Calculated properties

WAgNi4 in F-43m | r2SCAN+rVV10 | density of states N(E) averaged over approximately EF ± 0.2 eV 0.965 states/eV per atom
NaAg3TiS4 in No. 215 | rev-vdW-DF2 | average volume per atom 24.1 Å³/atom
MgGaAlS2Te2 in No. 1 | DFT (LDA) | hole effective mass (harmonic mean over directions) 1.009 m_0
BaAg2GeSSe3 in No. 1 | DFT-HSE06 | distance from S to its farthest first-shell neighbor 2.796 angstrom
CaAu2F8 in C2/m | r2SCAN+rVV10 (remark: doubtful) | hole effective mass (harmonic mean over directions) 4.754 m_0
iron chromium sulfide (FeCr2S4) in No. 12, -2.4% biaxial strain in the (001) plane | DFT-PBEsol | lowest Γ-point phonon frequency excluding acoustic modes (imaginary reported as negative) 173.3 cm^-1
Rh2Ru in No. 71 | DFT-r2SCAN (remark: without LO-TO splitting) | highest-frequency Γ mode without LO–TO splitting 221 cm^-1
Sr2CuN2 in No. 139 | PET-MAD-S 1.6 (machine-learned potential) | lowest Γ-point phonon frequency excluding acoustic modes (imaginary reported as negative) 114.3 cm^-1
Ti2GaAl in Fm-3m, on the lattice of Sc2GaAl | DFT-r2SCAN | magnetic moment 0.48 μB/atom
Y2ZrScSn4 in No. 8 | HSE03 | calculated energy gap 0.00 eV
1T-Gd2CCl2 | SevenNet-l3i5+D3(BJ) (machine-learned potential) | lowest Γ-point phonon frequency excluding acoustic modes (imaginary reported as negative) 70.31 cm^-1
inverse Heusler Mn2NiGa in No. 216 | PET-OMat-S (machine-learned potential) (remark: without LO-TO splitting) | highest-frequency Γ mode without LO–TO splitting 251 cm^-1
barium indate (Ba2In2O5) in No. 12 | EV93 | conduction-band effective mass 0.35 m_0
Na2LiAg3C6 in No. 155, +0.75% uniaxial strain along [11-20] | DFT-PBEsol | strain-induced change in total energy 0.039 meV per atom | longitudinal stress in uniaxial tension (+) or compression (−) 0.087 GPa
CdY4Zn2Al in No. 166 | PET-OMAD-S (machine-learned potential) | lowest Γ-point phonon frequency excluding acoustic modes (imaginary reported as negative) 76.97 cm^-1
AgCuHgSnS4 in No. 82, +0.5% biaxial strain in the (100) plane | DFT-r2SCAN | strain-induced change in total energy 0.184 meV per atom | mean in-plane stress (negative in compression) 0.258 GPa
LiZrPtGa in No. 216 | rSCAN | calculated minimum direct energy gap 1.922 eV
K2InCl5 in No. 5 | CAM-B3LYP+SOC | average volume per atom 35.9 Å³/atom
MnRuAuAl in No. 216 | DFT-PBEsol | density 11.09 g cm⁻³ | avg. NN distance rNN 2.644 angstrom | lattice parameter a 6.105 angstrom | mean Au-site bond distance (CN = 8) 2.644 angstrom
potassium bifluoride (KHF2) in No. 166 | CAM-B3LYP | calculated energy gap 11.71 eV
AcGaF6 in R-3m, at 16 GPa | HSE06+BSE | binding energy Eb of the lowest-energy direct exciton 1.201 eV | n_BSE(589 nm) 1.654
LaPO4 in I41/a | rev-vdW-DF2 | E_f -3.18 eV/atom; vs lab value: LaPO4 (P21/c): formation enthalpy -1994 kJ/mol (powder, 298 K, oxide melt solution calorimetry)
MgRh2PtB in P4/mmm | DFT-HSE06 | E_f -0.62 eV/atom
Mg4Zn4S7Se in No. 156 | DFT-PBEsol | hole effective mass (harmonic mean over directions) 0.636 m_0 | GH 22.38 GPa | Young's modulus E in the Hill approximation 60.20 GPa | C11 98.39 GPa | C12 50.58 GPa
Cu2Ag in Fd-3m | rMS-RPBEl (remark: doubtful: the average over energy may be far from the value at the Fermi level itself, and can even change the other way) | density of states N(E) averaged over approximately EF ± 0.2 eV 0.325 states/eV per atom
CaScCu2Pb2 in P-3m1, +1% biaxial strain in the (0001) plane | DFT-HSE06 | calculated energy gap 0.00 eV
Ca2AlGaSb2O10 in No. 5 | DFT-HSE06 | calculated energy gap 4.65 eV
MgAl2SnO6 in No. 146 | EV93 | average high-frequency dielectric constant 3.461 | long-wavelength refractive index n∞ averaged over polarisation directions 1.860 | Δn (ne − no) -0.037
TaMoN2 in P-6 | DFT-PBEsol | C33 658.3 GPa | C44 135.0 GPa | Poisson's ratio (Voigt–Reuss–Hill average) 0.327 | longitudinal sound velocity vl (polycrystalline) 6.517 km s⁻¹ | transverse sound velocity vt of the polycrystalline aggregate 3.303 km s⁻¹ | Debye temperature ΘD from the average sound velocity 496.4 K
L12 Fe3Ga in No. 221 | DFT-PBEsol | magnetic moment 1.71 μB/atom
PZT 50/50 (Pb2ZrTiO6) in No. 8, -4.5% biaxial strain in the (010) plane, other dimensions held | HISS (remark: without LO-TO splitting) | highest-frequency Γ mode without LO–TO splitting 880 cm^-1
BeZnSi2P4 in I-4 | PET-OMat-S (machine-learned potential) | GH 61.57 GPa | Young's modulus E in the Hill approximation 149.5 GPa | C11 144.7 GPa | C12 57.64 GPa | C13 58.20 GPa | C33 147.1 GPa